crystal & space group & case & theory & CBM depth below vacuum [eV] & measured \\
\hline
(100) Li₃ClI₂ surface & Imm2 & slab thickness = 4.3 Å & BEEF-vdW & 2.42 & - \\
(100) Sr₂CdAs₂ surface & Cmc2₁ & slab thickness = 4.4 Å & DFT (LDA) & 2.42 & - \\
MoTe2 & P-6m2 & sheet, 2 layers & EV93 & 3.36 & MoTe2 (P63/mmc): electron affinity 4.14 eV (film, 5.6 nm, UPS valence edge combined with the Tauc gap) \\
(100) NaO₂Cl surface & C2/c & slab thickness = 8.7 Å & DFT (r2SCAN) & 2.35 & - \\